Simulation summary

Mg2 O3 Zn1(10-10) surface (P-3m1, No. 164), 10.4 Å slab / GGA-PBEsol (remark: doubtful: the gap is so narrow that the bands may be crossed or inverted) / theoretical energy band gap: 0.13 eV
Al3 In1 O8 Zn2 (Cm, No. 8) / r2SCAN meta-GGA / theoretical energy band gap: 2.63 eV
carbon (C) (R-3, No. 148), (10-11) slab, H-capped slab of thickness 10.2 Å / HSE06@PBE / theoretical energy band gap: 3.88 eV; vs measured: bulk C (diamond, Fd-3m): band gap 5.48 eV (CVD)
Al1 As2 In4 Sb3(11-20) surface (R3m, No. 160), 9.0 Å slab / GGA-PBE / theoretical energy band gap: 0.78 eV
Ga3 In1 N4 (Pm, No. 6) / HSE06@PBE / theoretical energy band gap: 1.93 eV; vs measured: In0.25Ga0.75N (alloy, wurtzite, P63mc): band gap 2.71 eV (film, spectroscopic ellipsometry)
Ge1 Mg2 N4 Sn1 (Pc, No. 7) / DFT-LDA / theoretical energy band gap: 1.92 eV
body-centered cubic gold(111) surface, 17.8 Å slab / r2SCAN meta-GGA / theoretical energy band gap: 0.00 eV; vs measured: bulk Au (Fm-3m): band gap 0 eV (a metal, no gap)
Li1 Na1 Se1 (F-43m, No. 216) / HSE06 hybrid DFT / theoretical energy band gap: 3.44 eV